## Zn2STe (P-4m2, tetragonal)
PET-OMat-S (machine-learned potential) results
V/N: 24.7 A^3/atom

## Rh-Pd-Al compound Rh2PdAl (I4/mmm, tetragonal)
DFT (r2SCAN) results
density of electronic states g(E) within roughly 0.2 eV on either side of the Fermi level: 1.189 states/eV per atom
average Fermi velocity: 2.404 10⁵ m/s
direction-averaged ωp: 4.068 eV
Drude ħω_p (ab-plane component): 4.169 eV
ħω_p,c: 3.857 eV
(ρλ)_avg over directions: 9.334 10⁻¹⁶ Ω m²

## Hf-Zr-Rh compound Hf2ZrRh (P4/mmm, tetragonal)
MS2 results
remark: doubtful: it includes the strain energy of another functional's geometry
formation energy per atom: -0.43 eV/atom

## WPtCu (P4/nmm), +1% biaxial strain in the (110) plane
DFT (r2SCAN) results
remark: without LO-TO splitting
highest Γ-point phonon frequency: 224 cm-1

## monoclinic GaTe (C2/m, monoclinic), +1.5% strain applied along the [010] axis
rVV10 results
remark: without LO-TO splitting
highest Γ-point phonon frequency: 260 cm-1
expt.: unstrained GaTe (C2/m): highest zone-centre phonon 284 cm⁻¹ (Raman scattering)

## ClF5 (Cmc2_1, orthorhombic)
rVV10 results
V/N: 14.0 A^3/atom

## B2 CoGa (Pm-3m, cubic), +2% (111) biaxial strain
WC results
calculated E_gap: 0.00 eV

## Ta-Au compound Ta4Au (I4/m, tetragonal), +2% (110) biaxial strain
hybrid DFT (HSE06) results
calculated E_gap: 0.00 eV